DFT results

Crystal	Space group	System	experimental value	Theory	Remark	Result
TaRhCu4	F-43m	-	-	optB88-vdW	-	atomic volume 13 Å³/atom
AlBaCoZn	#160	+1.5% (11-20) biaxial strain	-	DFT (r2SCAN)	-	strain perpendicular to the (11-20) plane -0.793 %
hcp Mg	P63/mmc	+2% biaxial strain in the (0001) plane	unstrained Mg (hex, P63/mmc): band gap = 0 eV (a metal, no gap)	DFT (PBEsol)	-	calculated VBM–CBM gap 0.0 eV
Ni2RuSi2	#139	-	-	SevenNet-0 (machine-learned potential)	-	atomic volume 13 Å³/atom
Sn2ZnO2Cl2	C2/m	-	-	B1WC	-	calculated lowest direct band-gap energy E_dir 3.340 eV
CoLaZn6	#123	-	-	hybrid DFT (HSE06)	not the ground state	lowest zone-center optical phonon frequency (negative if imaginary) 32.99 cm^-1
tetrafluorobenzene	#14	-	volume = 11.81 Å³/atom (173 K, diffraction)	rVV10	-	atomic volume 11 Å³/atom
Al2MgO6Si	#146	-	-	r2SCANh	-	calculated VBM–CBM gap 7.9 eV
MoMnAs	P-43m	+0.75% uniaxial strain along [110]	-	SG4	-	density of states N(E) averaged over approximately EF ± 0.4 eV 0.472 states/eV per atom; elastic strain energy 0.501 meV atom⁻¹; stress along the uniaxial loading direction (positive for tension) 1.465 GPa
Li2SnTe3	#8	ordered variant in Cm	-	DFT (r2SCAN)	-	harmonic mean of the directional hole effective masses 0.522 mₑ; total-energy difference E − E(ordered Imm2) 80.00 meV atom⁻¹
HfMoSi4Ti4	#83	-2.4% uniaxial strain parallel to [110]	-	DFT (PBEsol)	-	calculated VBM–CBM gap 0.0 eV
Cd5S3Se2	Immm	-	-	hybrid DFT (HSE06)	-	calculated lowest direct band-gap energy E_dir 0.901 eV
Co2Rh3V3	#71	under 4 GPa	-	PBEsol+DMFT	-	long-time d-shell moment in the paramagnet (maximum over sites) 0.627 μB; largest equal-time local magnetic moment of any d shell 1.933 μB; quasi-particle mass in units of the bare band mass 1.462
SnCdS2	P-3m1	on the lattice of SnHgS2	-	DFT (PBEsol)	-	average nearest-neighbor distance ⟨dNN⟩ 2.833 Å; average nearest-neighbor distance at the 12-coordinate Cd site 3.603 Å
Ba3O9Ti2Zr	#164	-	-	GW (G0W0@HSE06)	-	calculated lowest direct band-gap energy E_dir 4.180 eV
Ge2Te3	#1	-	-	hybrid DFT (HSE06)	-	calculated lowest direct band-gap energy E_dir 0.933 eV
Au3Co3Mn2	#47	-	-	SOGGA11	-	ΔHf 0.0 eV atom⁻¹
bismuth orthoniobate	#36	+0.75% (001) biaxial strain	unstrained BiNbO4 (phase not stated): band gap = 2.6 eV	DFT (r2SCAN)	-	calculated VBM–CBM gap 2.7 eV
silyl fluoride	#14	applied [001]–[010] shear of +2.25%	-	r2SCAN+D3(BJ)	doubtful	harmonic mean of the directional hole effective masses 2.354 mₑ
Hf5Sb4	P63/mcm	-	-	MACE-MPA-0 (machine-learned potential)	without LO-TO splitting	ω_max(Γ) 215 cm^-1
NbNi3Si2	#12	-	-	DFT (r2SCAN)	-	calculated density 7.263 g/cm^3; average nearest-neighbor distance ⟨dNN⟩ 2.293 Å; unit cell dimension a 14.79 Å; cell length b 3.600 Å; cell length c 8.817 Å; conventional-cell β 108.1 degrees
LiO2Ta	#156	P3m1 atomic arrangement with 38% mixed pairs	-	AM05	-	density of states N(E) averaged over approximately EF ± 0.4 eV 0.264 states/eV per atom
Al3Co2Ni	#139	-	-	PET-OMat-S (machine-learned potential)	-	ΔHf -0.6 eV atom⁻¹
Rh5RuAl6	Cmmm	-	-	DFT (r2SCAN)	-	ΔHf -1.1 eV atom⁻¹
Gd2S3-type yttrium(III) oxide	-	-	Y2O3 (cubic, Ia-3): formation enthalpy = -455.4 kcal/mol (298 K)	DFT (r2SCAN)	-	ΔHf -3.8 eV atom⁻¹
Ca2CoNi3	#12	+1.2% uniaxial strain parallel to [010]	-	hybrid DFT (HSE06)	-	total magnetic moment per atom 0.1 μB per atom
Ag2Al2S3Te	C2	-	-	MS-PBEl	-	ΔHf -0.6 eV atom⁻¹
RbAgF6	R-3m	-	-	rSCAN	-	harmonic mean of the directional hole effective masses 4.329 mₑ
V11Mo	Immm	+1.5% uniaxial strain along [010], other dimensions held	-	DFT-LDA	-	density of states N(E) averaged over approximately EF ± 0.4 eV 1.559 states/eV per atom
LaNi2O6Ta	#146	-	-	hybrid DFT (HSE06)	-	calculated VBM–CBM gap 4.7 eV
ordered AlP0.25As0.25Sb0.5	#8	-3% uniaxial strain parallel to [001]	-	evGW0@r2SCAN	-	calculated VBM–CBM gap 1.5 eV
ordered Li0.5Na0.5AlSe2	#121	-	-	PET-MAD-S 1.6 (machine-learned potential)	-	atomic volume 25 Å³/atom